Formula; Space group; System; Theory; Remark; Volume [Å³/atom]; expt.
orthorhombic ordered GeZr0.5Ti0.5O3; No. 25; -; SevenNet-0 (machine-learned potential); -; 13.6; -
orthorhombic ordered YTa0.5Nb0.5O4; No. 21; at 6 GPa; CHGNet 0.3.0 (machine-learned potential); -; 14.7; -
BiS2; P-3m1; -; r²SCAN+D4; doubtful: it relaxed to a cell whose proportions differ from the given one's by over 8%; 24.5; -
rhombohedral ordered In0.5Ga0.5P0.5Sb0.5; No. 160; -; GGA-PBEsol; -; 27.1; -
cubic Ni; No. 229; -; PW91; -; 11.0; Ni (Fm-3m): volume = 10.94 Å³/atom (293 K, diffraction)
hexagonal As2Si3O9; No. 176; -; PBE+D3; -; 13.6; -
monoclinic Li2TiO3; -; -; SevenNet-l3i5 (machine-learned potential); -; 9.1; volume = 8.86 Å³/atom (diffraction)
beta-Sn3N4; -; -; r²SCAN; -; 16.6; -
InGaAl2O6; R3; +1% biaxial strain in the (0001) plane; GGA-PBE; -; 10.3; -
monoclinic ordered W0.5Mo0.5S2; No. 6; +1% biaxial strain parallel to (001); LDA; -; 17.2; -
cubic Ti3InN; No. 221; -; r²SCAN; -; 14.7; -
GaAl7; Cmmm; -2% uniaxial strain along [010]; GGA-PBEsol; -; 16.3; -
Pr3AlC; Pm-3m; -; PBE+U; -; 26.7; -
PtZnSi; F-43m; -; GGA-PBEsol; -; 16.2; -
Sr2HfTiO6; I4/m; +2.4% biaxial strain in the (110) plane; PET-MAD-S 1.6 (machine-learned potential); -; 13.2; -
cubic ordered Ba0.5Sr0.5TiO3; No. 225; at 7.5 GPa; rigid-ion Morse (force field); -; 12.0; -
Co2PdSi6; P-3m1; -; PET-OMat-S (machine-learned potential); -; 13.9; -
orthorhombic TaWMo2Si8; No. 47; -; GGA-PBEsol; -; 13.6; -
Na2PtH4; I4/mmm; -3% biaxial strain in the (100) plane; GGA-PBEsol; -; 12.2; unstrained Na2PtH4 (I4/mmm): volume = 13.49 Å³/atom (diffraction)
rhombohedral Sr3IrCrO6; No. 167; -; PBE+U; -; 13.8; -
Cd3ZnSSe3; Cm; +1% biaxial strain in the (001) plane; GGA-PBEsol; -; 26.0; -
monoclinic PdNi3Ge2Si2; No. 6; at 3 GPa; GGA-PBE; -; 13.4; -
tetragonal ordered SnS0.5Se0.5; No. 123; -; r²SCAN; -; 26.0; -
D0a NbNi3; -; +0.75% biaxial strain parallel to (001); PET-MAD-S 1.6 (machine-learned potential); -; 12.2; unstrained NbNi3 (Pmmn): volume = 12.44 Å³/atom (diffraction)
monoclinic ordered Ge0.375Si0.625; No. 8; [100] axis strained uniaxially by +1.5%; r²SCAN; -; 21.3; -
γ-Si3N4; -; -; GGA-PBE; -; 8.4; Si3N4 (P63/m): volume = 10.39 Å³/atom (150 K, diffraction)
orthorhombic ordered Si0.5Sn0.5; No. 51; -1.5% biaxial strain parallel to (001); GGA-PBE; -; 27.2; -
trigonal ordered MoS1.5Se0.5; No. 156; -; GFN1-xTB (tight binding); doubtful: it relaxed to a cell whose proportions differ from the given one's by over 8%; 18.5; -
CdHg2Te3; C2; -; GGA-PBEsol; -; 29.9; -
trigonal ordered Cd0.5Hg0.5S0.5Se0.5; No. 156; -; GGA-PBE; -; 27.7; -
hexagonal ordered Ta0.5Nb0.5C; No. 174; -; RPBE; -; 12.4; -
Zr2Te2SeS; P3m1; -; PBE+D3(BJ); -; 25.9; -